Calculated properties

| formula | space group | system | functional | remark | result | expt. |
|---|---|---|---|---|---|---|
| rhombohedral NiO | R-3m | +2.4% uniaxial strain along [0001], other dimensions held | PBEsol | doubtful: the k-points may have missed a band edge, or a crossing of bands | average electron effective mass 0.90 m_0 | - |
| triclinic In2PO5 | P-1 | -1.5% biaxial strain in the (001) plane, other dimensions held | PBEsol | - | mean nearest-neighbour distance 1.763 angstrom; d_min(O–first shell) 1.532 angstrom; largest O–ligand distance in the first coordination shell 2.253 angstrom | - |
| BiTeI | - | sheet, +0.75% biaxial strain in its plane | PBEsol+D3 | doubtful | VBM depth below vacuum 5.60 eV | - |
| rhombohedral ordered Mg0.5Zn0.5Se | R3m | - | PET-MAD-S 1.6 (machine-learned potential) | without LO-TO splitting | highest optical phonon frequency at Γ 302 cm-1 | - |
| orthorhombic PbTiO2Te | Pmm2 | - | PBE | - | near-Fermi-level density of states (DOS, window half-width ≈ 0.2 eV) 0.107 states/eV per atom | - |
| rhombohedral Ag5CoF8 | R-3m | - | r2SCAN | - | largest single-site spin moment (m_max) 3.010 μB | - |
| Si | C2/m | +1.2% uniaxial strain along [100] | Tersoff (force field) | - | V/N 21.1 Å^3/atom | unstrained Si (Fd-3m): volume 20.02 Å³/atom (diffraction) |
| cubic Ag3Zn | Pm-3m | on the lattice of Hg3Zn | PBE | doubtful | mean magnitude of the group velocity on the Fermi surface 11.28 10⁵ m/s | - |